| compound | symmetry | functional | pressure derivative of the highest mode frequency [cm-1/GPa] | Gruneisen parameter of the highest phonon mode | min. Grüneisen γ (modes ≥ 50 cm-1) | incompressibility [GPa] | experiment |
|---|---|---|---|---|---|---|---|
| orthorhombic strontium molybdenum oxide (Sr2MoO4) | Immm, #71 | r2SCAN+U | 10.4 | 2.13 | 0.35 | 139 | - |
| hexagonal scandium rhodium phosphide (ScRh6P4) | P-6, #174 | r2SCAN | 2.2 | 0.85 | -4.7 | 186 | - |
| trigonal bismuth(III) telluride | P-3m1, #164 | r2SCAN+rVV10 | 2.9 | 0.60 | 0.5 | 28 | Bi2Te3 (alpha, rhombohedral tetradymite, R-3m): bulk modulus 32.5 GPa |
| rhombohedral strontium nickel oxide (Sr3Ni2O6) | R-3c, #167 | r2SCAN+U | 4.6 | 0.99 | 0.5 | 128 | - |
| RbY(SeO3)Cl2 | P-1 | r2SCAN | 10.0 | 0.27 | -0.8 | 23 | - |
| orthorhombic Nb4B3C2 | Cmcm, #63 | r2SCAN | 4.0 | 1.52 | 0.9 | 293 | - |
| BaZnAsF | P4/nmm | r2SCAN | 5.7 | 1.14 | 0.6 | 55 | bulk modulus 56 GPa (powder, synchrotron XRD in a diamond anvil cell to 17.5 GPa) |
| LaFe4Al8 | I4/mmm | r2SCAN | 5.4 | 1.65 | 0.91 | 106 | - |
| O3-lithium chromium oxide | - | r2SCAN+U | 2.9 | 0.67 | 0.67 | 136 | bulk modulus 161 GPa (powder, 300 K, synchrotron X-ray diffraction in a diamond anvil cell with neon) |
| tetragonal magnesium mercury sulfide (MgHg4S5) | I-4m2, #119 | r2SCAN+rVV10 | 11.6 | 2.03 | -1.8 | 62 | - |
| monoclinic silver vanadium phosphorus oxide | C2/m, #12 | r2SCAN | 4.8 | 0.32 | 0.07 | 69 | - |
| hexagonal intermetallic La7Ni3 | P6_3mc, #186 | r2SCAN | 2.5 | 0.80 | 0.1 | 41 | - |